Computed values

[GGA-PBEsol] Cr1 F6 Mg1 (R3̄, #148): volume = 13 Å³/atom; vs measured: volume 12.29 Å³/atom (diffraction)
[GGA-PBEsol] As4 Si1 Sn1 Zn2 (I4̄2m, #121), at p = 1 GPa: volume = 23 Å³/atom
[HSE] Ba4CaO5 (I4/m): volume = 20 Å³/atom
[GGA-PBEsol] Mo1 Pd1 Ta4 (P4/mmm, #123): volume = 17 Å³/atom
[r²SCAN] Ni1 Pt2 Si6 (P3̄m1, #164): volume = 15 Å³/atom
[r²SCAN] ZrNbV4 (F-43m), +1% uniaxial strain along [111]: volume = 16 Å³/atom
[SevenNet-l3i5 (machine-learned potential)] Ag1 V3 (Cmmm, #65): volume = 15 Å³/atom
[DFT-LDA] potassium cesium antimonide (Fm3̄m, #225): volume = 36 Å³/atom
[DFT-LDA] Ni2Ge (P63/mmc): volume = 11 Å³/atom
[HSE] S1 Sc2 Te1 (P6₃/mmc, #194), -1.2% isotropic strain within the (0001) plane: volume = 20 Å³/atom
[GGA-PBEsol] FeN4 (P-1): volume = 7 Å³/atom
[r²SCAN] Pt1 Rh1 Y1 Zn1 (F4̄3m, #216): volume = 17 Å³/atom
[r²SCAN+D3(BJ)] B1 Cl2 F1 (Cmcm, #63), at p = 1.5 GPa: volume = 19 Å³/atom
[PET-OMat-S (machine-learned potential)] MgCd3S4 (P3m1): volume = 25 Å³/atom
[GGA-PBEsol] Bi1 O1 Se1 (I4/mmm, #139): volume = 20 Å³/atom
[r²SCAN] indium antimonate (F4̄3m, #216): volume = 29 Å³/atom
[GGA-PBEsol] NaInSiF6 (P312): volume = 16 Å³/atom
[N12] C6 Co3 Lu2 Sc1 (C2, #5): volume = 11 Å³/atom
[r²SCAN] RbZnBiF6 (P312): volume = 19 Å³/atom
[BEEF-vdW] SnGeSe4 (C2/m), +0.75% biaxial strain in the (100) plane: volume = 28 Å³/atom
[HSE12s] MnP-type PtGe (Pnma): volume = 16 Å³/atom; vs measured: volume 16.14 Å³/atom (diffraction)
[PET-OMAD-S (machine-learned potential)] Ag2 Ba1 Te2 (I4/mmm, #139): volume = 28 Å³/atom
[rev-vdW-DF2] anti-Ruddlesden-Popper Ca₄Sb₂O (I4/mmm, #139): volume = 25 Å³/atom; vs measured: volume 25.53 Å³/atom (diffraction)
[HSE06+D3(BJ)] TiMo2Se6 (P3m1), -1.5% biaxial strain in the (0001) plane: volume = 19 Å³/atom
[r²SCAN] HfNbF6 (Fm-3m): volume = 18 Å³/atom
[rVV10] Cl1 H6 I1 O2 (R3m, #160), -1% isotropic strain within the (0001) plane: volume = 14 Å³/atom
[SevenNet-0+D3(BJ) (machine-learned potential)] Ta2O5 (Cmmm), started as P2/m: volume = 14 Å³/atom; vs measured: Ta2O5 (Pmmm): volume 12.73 Å³/atom (diffraction)
[GGA-PBEsol] Ca2 F1 P1 (Pmmn, #59), +1% isotropic strain within the (001) plane: volume = 21 Å³/atom
[WC] As1 Ca2 Cl1 S2 Zn2 (Imm2, #44) (remark: doubtful: it relaxed to a cell whose proportions differ from the given one's by over 8%): volume = 21 Å³/atom
[PET-OMAD-S (machine-learned potential)] Cd4 Rh1 Sc1 (F4̄3m, #216): volume = 19 Å³/atom
[GGA-PBEsol] MgGeSb2 (I-42d): volume = 31 Å³/atom
[GFN1-xTB (tight binding)] In2AlP2As (P3m1), +0.5% biaxial strain in the (0001) plane: volume = 25 Å³/atom